Calculated properties

According to GW (G0W0@PBE), InAlPAs in Pmm2 has a calculated direct band gap of 1.784 eV.

At the WC level, SrAl2P2 in P63/mmc (remark: doubtful: the gap is so narrow that the bands may be crossed or inverted) shows a calculated direct band gap of 1.284 eV.

According to DFT-r2SCAN, MgZn6Se5Te2 in R3m (-0.8% biaxial strain in the (0001) plane) has a calculated direct band gap of 0.755 eV.

According to r2SCAN0, MoGe2 in P6222 ((0001) biaxial strain, ε = -0.75%) has a calculated direct band gap of 1.608 eV, a strain-induced change in total energy of 1.950 meV/atom and a ⟨σ∥⟩ (tension positive) of -2.898 GPa.

At the SG4 level, orthorhombic perovskite MgTiO3 in Pnma shows a calculated direct band gap of 2.454 eV. In experiments on MgTiO3 (geikielite, R-3), the band gap is 3.7 eV.

According to HSEsol, OCl2 in I41/amd has a calculated direct band gap of 3.144 eV.

According to M06-2X, Ga4Al2AsSb5 in C2 has a calculated direct band gap of 3.386 eV.

At the rVV10 level, C2H12F6N6Ti in C2/m shows a calculated direct band gap of 2.536 eV.

At the HSE03 level, Cs2AuH5 in I4mm (-3% biaxial strain in the (001) plane) shows a calculated direct band gap of 2.046 eV and a harmonic mean of the directional hole effective masses of 1.332 m_0.

According to DFT-HSE06, ZnAl4As4Se in R3m has a calculated direct band gap of 2.460 eV, a shear modulus (VRH average) of 41.03 GPa, an isotropic Young's modulus in the Voigt–Reuss–Hill (VRH) scheme of 103.5 GPa, a second-order elastic constant C11 of 135.2 GPa, a second-order elastic constant C12 of 45.21 GPa and a second-order elastic constant C13 of 36.96 GPa.

At the GLLB-SC level, N in C2/c (at a pressure of 4 GPa) shows a calculated direct band gap of 10.66 eV. As measured, N2 (Pa-3) has an optical gap of 8.5 eV (film, 6 K, VUV absorption).

According to r2SCAN+D3(BJ), SnS2 in P21/c (-3% biaxial strain in the (100) plane) has a calculated direct band gap of 2.174 eV. As measured, unstrained SnS2 (CdI2 type, P-3m1) has a smallest direct gap of 2.88 eV (single crystal, forbidden direct transitions, optical absorption).

At the DFT-r2SCAN level, La2Hf2SiO9 in C2/m shows a calculated direct band gap of 4.732 eV.

According to TPSS, Mg3SSe2 in P3m1 has a calculated direct band gap of 3.008 eV.

According to DFT-HSE06, In3AlGaP2As3 in Pm ([001] axis strained uniaxially by -2.4%) has a calculated direct band gap of 1.133 eV, a strain-induced change in total energy of 5.273 meV/atom and a σ (uniaxial, tension positive) of -2.858 GPa.

At the DFT-HSE06 level, ordered Mg0.5Cd0.5S in P4/mmm (at a pressure of 6 GPa) shows a calculated direct band gap of 2.737 eV.